Calculated properties

Task: estimate the PBE0-D3(BJ) result for the gas-phase reaction Sc(iBu)Cl2 → ScCl2 + iBu.
Answer: Sc-L bond length in the reactant (L = leaving ligand, bound through C) 2.124 Å, total Wiberg-Mayer bond order to the dissociating ligand 0.81, relaxed force constant of the dissociating bond 179 N/m, net charge on the dissociating ligand in the undissociated reactant from Bader analysis -0.49 e and D<sub>e</sub> (frozen fragment geometries) 331 kJ/mol

Task: estimate the GGA-PBEsol result for the band of the Si-H stretch of SiH bonded to three Si (4 modes per cell) on Si(100)-(2×1), with one OH and one H on each dimer, and every OH on the same side of the row (1.2 nm² cell).
Answer: ω<sub>harm</sub> (intensity-weighted mean) 2092 cm-1

Q: What does rev-vdW-DF2 give for the surface reaction CH<sub>3</sub>NH<sub>2</sub>* → CH<sub>2</sub>NH<sub>2</sub>* + H* on the Si-terminated IrSi(011) surface (axes b < a < c) (remark: not checked against measurements)?
A: The ΔE<sub>r</sub> (each adsorbed species calculated separately) is 0.40 eV.

Task: estimate the scalar-relativistic r²SCAN result for an isolated neutral Mg–Co atom pair (putative electronic ground state).
Answer: energy of the highest occupied orbital at an internuclear distance of 0.45 Å -4.76 eV, energy of the highest occupied orbital at an internuclear distance of 0.5 Å -4.35 eV, energy of the highest occupied orbital at an internuclear distance of 0.6 Å -3.88 eV, energy of the highest occupied orbital at an internuclear distance of 0.7 Å -3.62 eV, energy of the highest occupied orbital at an internuclear distance of 0.8 Å -3.28 eV and energy of the highest occupied orbital at an internuclear distance of 0.9 Å -3.08 eV

Task: estimate the r²SCAN result for an In atom (bonded to 5 O; to 6 O without the defect; 2.69 Å from the defect) at an O vacancy holding one H (charge +1; as H on metal; the missing O was bonded to 3 In and 1 Zn; nearest metals Zn at 1.9 Å, In at 2.2 Å, In at 2.6 Å, In at 2.7 Å and Zn at 2.7 Å) in In-Zn-O in the amorphous phase (In:Zn at. ratio 1:1) (remark: such values missed their lab check, which had only other elements; a learned potential made the glass; the sign means little, as η is near 1).
Answer: ¹¹⁵In quadrupolar coupling constant C_Q 207 MHz and electric-field-gradient (EFG) asymmetry η 0.94

Task: estimate the r²SCAN+rVV10 result for an NbOI2-type monolayer of NbOBr2 (at -4% biaxial strain, relaxed from a polar start) (remark: this method missed its lab check; it has no polar well).
Answer: polar displacement of the metals along the metal-oxygen chain axis 0.000 Å

Q: What does transition-state theory on optB88-vdW//r²SCAN+rVV10 give for tricarbonyl(trimethylenemethane)ruthenium adsorbed on a full inhibitor layer of trimethoxy(propyl)silane (bound by Si(nPr)(OMe)3 + H* → SiC5H13O2* + CH4O; 2.3 per nm²) on m-ZrO<sub>2</sub>(-111) hydroxylated with 4.5 bridging OH nm⁻² (cell footprint 1.33 nm²) (remark: not checked against measurements; with estimated vibrations)?
A: The 150 °C rate constant for desorption as the intact molecule, as log10(k/s⁻¹) is 12.0.

Task: estimate the HSE result for arsenic on the aluminum site in AlN (most stable geometry for each charge state) (remark: not checked against measurements).
Answer: relaxation volume of the defect with charge 0 7.2 Å³, formation energy sensitivity to equibiaxial tensile strain in the (001) plane for the defect with charge 0, ∂E<sub>form</sub>/∂ε -8 meV/% and formation energy change per unit tensile strain under [100] uniaxial stress, defect charge 0 -3 meV/%

Q: What does a collision-limit estimate on ωB97M-V//PBE0-D3(BJ) with Lindemann falloff give for the gas-phase reaction WOCl3 → WOCl2 + Cl (remark: not checked against measurements; a ground state's spin is unsure)?
A: The lg(k<sub>upper</sub> / s⁻¹) at 300 °C, 100 Pa of N<sub>2</sub> is -16.7.

Task: estimate the r²SCAN+rVV10//rev-vdW-DF2 result for the dissociation of adsorbed SiF<sub>4</sub> into adsorbed SiF<sub>3</sub> and F on Ni/Si-terminated NiSi(010) (b < a < c setting) (remark: not checked against measurements).
Answer: ΔE<sub>r</sub> (each adsorbed species calculated separately) -0.93 eV

Task: estimate the r²SCAN+rVV10//rev-vdW-DF2 result for Al(CH<sub>3</sub>)<sub>3</sub>I* → Al(CH<sub>3</sub>)<sub>2</sub>I* + CH<sub>3</sub>* on Al-terminated θ-CuAl<sub>2</sub>(001) (remark: the same calculation in rev-vdW-DF2 missed its lab check).
Answer: activation energy (E<sub>a</sub>) relative to the adsorbed reactant state 0.45 eV

Q: What does rev-vdW-DF2 give for the H<sub>2</sub>O + Cl → HCl + OH reaction with all species adsorbed on Ru(0001) (remark: not checked against measurements)?
A: The ΔE<sub>r</sub> (each adsorbed species calculated separately) is 1.48 eV.

Task: estimate the r²SCAN+rVV10 result for wurtzite Al0.67Sc0.33N with Y on 8.33% of the cation sites ((0001) film at -2% biaxial strain, one quasi-random Al28Sc16Y4N48 cell, uniform polarization reversal through the layered hexagonal structure) (remark: this method missed its lab check; real films switch at far lower fields).
Answer: intrinsic switching field from the maximum slope of the energy path, forward 50.7 MV/cm and E<sub>c</sub> (intrinsic, max. path slope, backward) 42.7 MV/cm

Q: What does r²SCAN give for CsCl-type RhIn (cell and coordinates from the r²SCAN meta-GGA) (remark: the lattice has imaginary phonons at 295 K in one or more functionals)?
A: The Fermi velocity averaged over the Fermi surface is 6.98 ×10⁵ m/s.

Q: What does r²SCAN with HSE06 band edges give for nickel on the aluminum site in ordered In<sub>0.125</sub>Al<sub>0.875</sub>N in Cm, monoclinic (ordered alloy, substitution at a 2a site surrounded by 4 nitrogen atoms on average 1.91 Å away, with nickel and aluminum chemical potentials of -0.6 and -3.06 eV referenced to the pure elements) (remark: the defect may not keep this charge in a larger cell; an unsure finite-size correction; not checked against measurements)?
A: The formation energy at the VBM for charge state +3 is 2.27 eV.

Q: What does r²SCAN give for germanium on the nitrogen site in beta-Si<sub>3</sub>N<sub>4</sub> (charge +3, on the N site with 3 Si at 1.73 to 1.74 Å, atom: Si with 3 N at 1.71 to 1.75 Å, 1.7 Å from the defect) (remark: the vacancy's electrons may be shared out unevenly)?
A: The ground-state partial charge on silicon from Bader analysis is 2.39 e and the defect-induced change in the Bader charge on silicon is -0.72 e.

Q: What does HISS give for Cl on O's site in amorphous InGaZnO4 (at an O site originally bonded to Ga at 1.89 Å, Ga at 1.89 Å, In at 2.20 Å) (remark: a learned potential made the glass; not checked against measurements; one site in one model)?
A: The energy of the oxygen vacancy filling reaction with half a molecule of Cl<sub>2</sub> (defect charge 0 unfilled and +1 filled, Fermi level at the conduction band minimum, negative if favoured) is -1.61 eV and the energy of the oxygen vacancy filling reaction with half a molecule of Cl<sub>2</sub> (defect charge +2 unfilled and +1 filled, Fermi level at the conduction band minimum, negative if favoured) is -1.52 eV.

Q: What does detailed balance with unit sticking on rev-vdW-DF2 give for the AlCl3/W(110) adsorption system (remark: this method missed its lab check on binding energies; some starts fell apart, so it may be short-lived)?
A: The log10 of the rate constant for desorption in s⁻¹ at 200 °C is -9.1, the log10 of the rate constant for desorption in s⁻¹ at 300 °C is -4.7 and the log10 of the rate constant for desorption in s⁻¹ at 400 °C is -1.7.

Q: What does r²SCAN+rVV10 give for a ferroelectric Pca2_1 ZrO<sub>2</sub>(001) film sandwiched between Cu(111) electrodes under short-circuit conditions (8 cation planes thick, fcc Cu strained to fit the film, abrupt single-domain model, polarization counted from cubic fluorite, planes counted from the interface that the polarization points away from) (remark: not checked against measurements)?
A: The out-of-plane polar offset Δz(cation–anion) at cation plane 2 is 0.32 Å, the out-of-plane polar offset Δz(cation–anion) at cation plane 3 is 0.33 Å, the out-of-plane polar offset Δz(cation–anion) at cation plane 4 is 0.33 Å, the out-of-plane polar offset Δz(cation–anion) at cation plane 5 is 0.33 Å, the out-of-plane polar offset Δz(cation–anion) at cation plane 6 is 0.34 Å and the out-of-plane polar offset Δz(cation–anion) at cation plane 7 is 0.37 Å.

Task: estimate the r²SCAN+rVV10 result for the reaction Si-O + H2O → Si-OH + H-O of one molecule with one Si-O bond in borophosphosilicate glass with three B and two P to 14 Si (modelled as Si28B6P4O75) (at one 1.65 Å bond picked for a low product, with the attacked Si bonded to 4 O, and the leaving O to 1 P and 1 Si at an angle of 137° to the bond) (remark: the glass is a bond-switching model; rough, as the saddle's unstable mode wasn't resolved).
Answer: ZPE correction to the barrier measured from the separated reactants (free gas and empty glass) 0.04 eV

Q: What does ωB97M-V/SMD//B3LYP-D4 give for the cleavage of the Hf–O bond of the hafnium silicate cluster model Hf(OH)<sub>3</sub>-OSi(OH)<sub>3</sub> by OH⁻ in water (reactants plus 3 explicit H2O, etchant conc. 1 M, hydrolysis route) (remark: this method missed its lab check; includes the metal's uptake of water; the metal may hold too few waters; forms with a further bridge, which can be much lower, were left out)?
A: The ΔG(separated reactants → reactant complex) at 25 °C is -89.7 kJ/mol, the Gibbs free energy of activation for Hf–O bond cleavage at 25 °C relative to the separated reactants is -34.5 kJ/mol and the ΔG(separated reactants → product complex) at 25 °C is -70.7 kJ/mol.

Q: What does r²SCAN+rVV10//rev-vdW-DF2 give for B2 RhAl in Pm-3m, cubic?
A: The ΔE<sub>f</sub> is -1.16 eV/atom.
In the lab, it shows a formation enthalpy of -212.7 kJ/mol (powder, direct synthesis calorimetry).

Q: What does r²SCAN+rVV10 give for Hf-substituted α-PbO<sub>2</sub>-type TiO<sub>2</sub> (1 Hf_Ti per 16 f.u.) (zero-stress equilibrium geometry, C2 symmetry) (remark: not checked against measurements; the α-PbO2-type cell's phonons weren't tested)?
A: The average bond length at the Ti sites is 1.942 Å, the ECoN(Ti) is 5.5, the average bond length at the Hf sites is 2.056 Å and the ECoN(Hf) is 5.8.

Q: What does harmonic transition-state theory on r²SCAN+rVV10//rev-vdW-DF2 give for cleavage of bromine from surface-bound SiBrCl<sub>3</sub>, with SiCl<sub>3</sub> and Br both staying adsorbed, on Mo<sub>3</sub>Si(110) terminated by silicon (remark: the same calculation in rev-vdW-DF2 missed its lab check on barriers; DFT didn't follow the whole path)?
A: The 300 °C reverse rate constant per site at unit coverages, log10(k/s⁻¹) is -0.7 and the log10 of the reactive uptake coefficient per gas-surface collision at T = 300 °C is -2.1.